DFT results

Pd2Sr3Sb4 (C2/m, no. 12), (1 0 0) facet, terminated by a half layer of Sr, with Sb beneath
functional: r2SCAN+rVV10
work function φ: 3.26 eV

ZrNiGa (P-62m), (0001) surface, ending in Ni2Ga3 over Zr3Ni
functional: r2SCAN
work function φ: 4.46 eV

Pd25Ge9 (P-3, no. 147), (0001) facet, terminated by 3 Pd, with 2 Pd beneath
functional: r2SCAN
work function φ: 4.51 eV

L12 TiPt3 (Pm-3m), (110) surface, ending in TiPt over 2 Pt
functional: r2SCAN
work function φ: 3.54 eV
experimental value: TiPt3 (Pm-3m): work function = 5.02 eV (single crystal, (111) face, ultraviolet photoelectron spectroscopy)

EuSi2 (I41/amd), (112) surface, ending in Si over Eu
functional: r2SCAN
work function φ: 3.84 eV

L21 SnTiNi2, (1 1 1) facet, terminated by a half layer of Sn, with Ni beneath
functional: r2SCAN
work function φ: 4.76 eV

diamond-cubic germanium (Fd-3m, no. 227), (1 1 0) facet, Ge-terminated, with Ge beneath
functional: r2SCAN
work function φ: 4.81 eV
experimental value: Ge (Fd-3m): work function = 4.56 eV

CuZr2S4 (Fd-3m), (110) surface, ending in CuZrS2 over ZrS2
functional: r2SCAN
work function φ: 4.54 eV

ordered Mg0.5Zn0.5Ag (Fm-3m, no. 225), (1 1 1) facet, terminated by a half layer of Ag, with Zn beneath
functional: r2SCAN
work function φ: 4.22 eV

Rh2HoSi2 (I4/mmm, no. 139), (0 0 1) facet, Ho-terminated, with Si beneath
functional: r2SCAN
work function φ: 2.81 eV

Ni2Zn3Ge (Fd-3m), (100) surface, ending in Zn over 2 Ni
functional: r2SCAN
work function φ: 4.69 eV

AlMoFe2 (Fm-3m, no. 225), (1 1 1) facet, Al-terminated, with Fe beneath
functional: r2SCAN
work function φ: 4.13 eV